TiSiC₂ [R3m], under biaxial strain of +1.5% in the (0001) plane by PW91 -> calculated smallest direct gap 1.441 eV
magnesium zinc fluoride (MgZnF₄) [Cmmm], under biaxial strain of -2.25% in the (001) plane, other dimensions fixed by HSE06@PBE -> calculated smallest direct gap 7.989 eV
As₂SiWO₈ [Pm] by PBE0@PBE -> calculated smallest direct gap 4.477 eV
MoSSe [Cm], external pressure of 2 GPa by HSE06@PBE -> calculated smallest direct gap 1.580 eV
SrPbZrTiO6 [P4mm], +1.5% uniaxial strain along [001] by HSE06 -> calculated smallest direct gap 3.877 eV
Al₃NP₂ [C222], +2% [100] uniaxial strain by PBE0 (remark: doubtful: the step to a band edge, which was taken from another method's bands, may not hold here) -> calculated smallest direct gap 1.820 eV
BiNaF₂Br₂ [P4mm], under biaxial strain of +1% in the (001) plane by PBE -> calculated smallest direct gap 1.637 eV
CaMg₂N₂ (calcium magnesium nitride) [P3̄m1] by PBE0@PBE -> calculated smallest direct gap 3.751 eV; vs experimental value: band gap = 3.2 eV (trigonal P-3m1, powder, 300 K, diffuse reflectance)
GeSb2S2Te2 [R3m] by LDA (VWN) (remark: doubtful: the gap is so narrow that the bands may be crossed or inverted) -> calculated smallest direct gap 0.223 eV
Ge4SSe2Te [Pm], +1.5% uniaxial strain along [100] by GW (G0W0@PBE) -> calculated smallest direct gap 1.193 eV
cesium thallium titanium fluoride (CsTlTiF₆) [P3m1], -3% [112̄0] uniaxial strain by revTPSS -> calculated smallest direct gap 4.138 eV
indium gallium aluminum nitride (In₂GaAlN₄) [R3m] by LDA -> calculated smallest direct gap 0.398 eV
Mo4SeTe7 [P3m1], +1% uniaxial strain along [1-100], other dimensions held by PBEsol -> calculated smallest direct gap 0.582 eV
SnSiGe₂ [Pmm2], under biaxial strain of -1% in the (010) plane by r2SCAN0 (remark: doubtful: the step to a band edge, which was taken from another method's bands, may not hold here) -> calculated smallest direct gap 1.378 eV
Hf2TiS6, sheet, +1% biaxial strain in its plane by HSE06 -> calculated smallest direct gap 1.521 eV
barium zirconium hafnium oxide (Ba₃ZrHf₂O₉) [Cmmm], lattice fixed to that of Ba₃ZrTi₂O₉ by PBE -> calculated smallest direct gap 3.640 eV
marcasite FeS2 [Pnnm], +2% biaxial strain in the (001) plane, other dimensions held by PBEsol -> calculated smallest direct gap 0.918 eV
Al₂GaAsSb₂ [Imm2] by HSE06@PBE -> calculated smallest direct gap 1.201 eV
2H-ScCuO2 [P63/mmc], +2.4% biaxial strain in the (10-10) plane, other dimensions held by B3LYP -> calculated smallest direct gap 4.132 eV; vs experimental value: unstrained ScCuO2 (3-layer polytype, R-3m): optical gap = 3.88 eV (powder, UV-vis absorption spectra)
TaSbO₅ [I4mm], external pressure of 4.5 GPa by r2SCAN -> calculated smallest direct gap 2.566 eV
Zr₃S₄Se₂ [P3m1] by SCAN -> calculated smallest direct gap 1.312 eV
tetragonal palladium sulfide by PBEsol (remark: doubtful: the gap is so narrow that the bands may be crossed or inverted) -> calculated smallest direct gap 0.167 eV; vs experimental value: band gap = 1.6 eV (approximate, n-type)
cubic SrTiO3 [Pm-3m], -1.6% biaxial strain in the (001) plane by GW (G0W0@PBE) -> calculated smallest direct gap 3.588 eV; vs experimental value: unstrained SrTiO3 (perovskite, Pm-3m): smallest direct gap = 3.75 eV (ellipsometry)
GeSi₄C₅ [I4̄] by PBE -> calculated smallest direct gap 2.071 eV